Calculated properties

K3VS2Se2 (Cmm2)
functional: DFT-PBEsol
remark: doubtful
m_h* (harmonic average over directions): 6.617 mₑ

KCaBr3 (Cmcm), ε_biax = -1.5% in the (001) plane
functional: DFT-HSE06
lattice parameter a: 4.224 Å
b lattice parameter: 14.13 Å
length of lattice vector c: 10.89 Å
calculated density: 3.260 g/cm^3
mean distance to the closest neighbouring atom: 2.975 Å
shortest center-to-vertex distance in the Ca coordination polyhedron: 2.894 Å

ilmenite-type ZnSnO3
functional: DFT-HSE06
theoretical direct gap E_g,dir: 3.498 eV
lab value: optical gap 3.7 eV (at an unstated temperature, by optical absorption)

Ti3Au (P4/mmm)
functional: TPSS
theoretical band gap E_g: 0.00 eV
lab value: Ti3Au (A15, Pm-3n): band gap 0 eV (a metal, no gap)

HfTiNi2W2 (Imm2)
functional: r2SCAN+rVV10
density of states within about 0.2 eV of the Fermi energy: 1.160 states/eV per atom

HfZrCuZn (P4mm)
functional: optB88-vdW
density of states within about 0.2 eV of the Fermi energy: 0.947 states/eV per atom
average band velocity magnitude at E_F: 2.400 10⁵ m/s

Cs4ZnSb2 (R-3m)
functional: PBEsol+SOC
Θ_D (elastic): 97.66 K

Hg3ZnSe2STe (Cm)
functional: Stillinger-Weber (force field)
bulk modulus B_0: 57 GPa

BeZn3Se3Te (Pmm2)
functional: DFT-HSE06
calculated density: 5.164 g/cm^3
mean distance to the closest neighbouring atom: 2.427 Å
lattice parameter a: 4.004 Å
b lattice parameter: 4.005 Å
length of lattice vector c: 11.42 Å
average nearest-neighbor distance at the 4-coordinate Be site: 2.316 Å

Ruddlesden-Popper Sr2TiO4 (I4/mmm), +4.5% shear, axes [100] and [001]
functional: PET-OMat-S (machine-learned potential)
strain energy per atom: 6.227 meV atom⁻¹
τ: 3.086 GPa

Mg4S2SeTe (R3m)
functional: PET-MAD-S 1.6 (machine-learned potential)
wavenumber of the lowest-lying optical phonon at the Brillouin zone centre (negative if imaginary): 41.86 cm⁻¹

ScZrIn (I4mm)
functional: DFT-HSE06
density of states within about 0.2 eV of the Fermi energy: 0.509 states/eV per atom
average band velocity magnitude at E_F: 4.518 10⁵ m/s
arithmetic mean of the Voigt and Reuss shear moduli: 43.45 GPa
Young's modulus (Voigt–Reuss–Hill average): 111.0 GPa
elastic tensor component C11: 142.0 GPa
elastic tensor component C12: 37.34 GPa

Ca2Ni4B4ON (Cmmm)
functional: PET-OMat-S (machine-learned potential)
remark: without LO-TO splitting
top zone-centre optical mode: 1257 cm⁻¹

HfTi2N2 (Immm)
functional: DFT-r2SCAN
ΔE_f: -1.68 eV per atom

CsKSb2O4 (C2)
functional: r2SCANh
theoretical direct gap E_g,dir: 3.392 eV

La2CuAuZn4SnGe (Amm2)
functional: DFT-r2SCAN
calculated density: 8.085 g/cm^3
mean distance to the closest neighbouring atom: 2.637 Å
lattice parameter a: 6.196 Å
b lattice parameter: 6.105 Å
length of lattice vector c: 10.76 Å
average distance between Ge and its 5 nearest neighbours: 2.567 Å